Computed values

| formula | space group | case | theory | remark | result | measured |
|---|---|---|---|---|---|---|
| orthorhombic zirconium cobalt germanide (ZrCoGe) | Pnma | - | PBEsol+DMFT | - | largest paramagnetic-state d-shell local moment at long times 0.228 μ_B; maximum short-time (τ = 0) d-shell moment 1.435 μ_B; quasiparticle mass enhancement 1/Z 1.292 | - |
| orthorhombic intermetallic ZrAg$_4$ | Immm | (001) surface, 21.8 Å thin film | HISS | - | electron work function 3.35 eV | - |
| trigonal ZrSn$_4$S$_2$Se$_8$ | P3m1 | neutral Se vacancy (site 1 of 8), simulation box of 45 atoms | HSE06+D3(BJ) | - | calculated largest energy gap near the Fermi level 0.957 eV; calculated electronic gap between occupied and empty levels 0.957 eV | - |
| orthorhombic CrFCl$_2$ | Immm | - | HSE06 | - | calculated largest energy gap near the Fermi level 3.771 eV; calculated electronic gap between occupied and empty levels 3.771 eV; maximum site-projected spin moment 2.582 μ_B | - |
| HfVS2Te2 | P2/m | - | rev-vdW-DF2 | - | average spacing between adjacent layers 6.400 Å | - |
| Cs2ThCl6 | Fm-3m | (111) surface, 12.3 Å film | HSE06 | - | mean NN distance 2.914 Å; height difference between the highest and lowest nuclei in the film 9.345 Å; closest atom–atom distance 2.667 Å | - |
| SnGe5Te6 | Pm | - | r2SCAN | - | lattice constant a 4.454 Å; b-axis lattice constant 12.71 Å; c-axis length 6.180 Å | - |
| defect chalcopyrite MnGa$_2$S$_4$ | - | Sn substitutional on Ga (site 1 of 2), sublattice concentration 1/10 | LDA | doubtful | calculated largest energy gap near the Fermi level 0.381 eV | undoped MnGa2S4 (I-4): band gap = 3.47 eV (single crystal, in the basal plane, spectroscopic ellipsometry) |